Formula; Space group; Case; Method; Remark; Result; observed
TiAl2; Cmmm; In substituting for Ti, 1 in 12; PBEsol; -; energy of substitution 2.51 eV; -
Hf₂PbC MAX phase; -; (11-20) surface, t_film = 8.3 Å; rev-vdW-DF2; doubtful: it includes the strain energy of another functional's geometry; E_surf 2.04 J/m^2; -
C2 Ge5 Si5 Sn2; P1, #1; neutral germanium on the tin site (next to 4 Ge), pure-element reservoirs, 28-atom supercell; PBEsol; -; formation enthalpy -0.50 eV; -
Ag6 La5 Sr1; -; (010) surface slab, approximately 8 Å thick, {110} in cubic notation, with magnesium replacing the outermost silver; HSE06; -; electron work function 3.55 eV; -
Sr2MgZn; -; (110) film, about 14 Å thick (on the ordered crystal's own axes), with Cd for the outermost Zn; r2SCAN; -; electron work function 2.80 eV; -
Br2 Cl1 In1; P1, #1; 2D sheet, 1 ML; mTASK; -; calculated bandgap energy 4.70 eV; -
Pd1 Te4 Zr1; P-3m1, #164; neutral vacant palladium site, supercell of 24 atoms; r²SCAN+rVV10; -; "average nearest-neighbor outward relaxation at the defect site -0.188 Å; max. displacement of host atoms 0.371 Å"; -
Fe1 Pd4; I4/m, #87; (110) surface, t_film = 12.9 Å; MEAM (force field); -; E_surf 1.97 J/m^2; -
Ir2PtNiAl4; P4mm; (110) surface, 8.3 Å film; r²SCAN+rVV10; -; E_surf 2.08 J/m^2; -
Ag3 As1 O4; R3c, #161; -; WC; doubtful: it includes the strain energy of another functional's geometry; E_f -0.56 eV/atom; Ag3 As1 O4 (P-43n): formation enthalpy = -634 kJ/mol, or -0.8214 eV/atom (powder, 298 K, tabulated standard enthalpy)
O9 Ti5; P-1, #2; zirconium incorporated on the titanium sublattice (site 6 of 6), 1 of 10 replaced; MGGAC; -; "electronic density of states near the Fermi level (within about 0.4 eV) 0.364 states/eV per atom; spin polarization around the Fermi energy 74.08 %; total magnetization of the cell 3.996 μB; highest spin moment of any atom 0.461 μB"; -
Co2 Ge3 O8; C2/m, #12; -; PBEsol+DMFT; -; "largest lasting magnetic moment of any d shell in the paramagnetic regime 2.911 μB; maximum instantaneous local moment of a d shell 2.929 μB"; -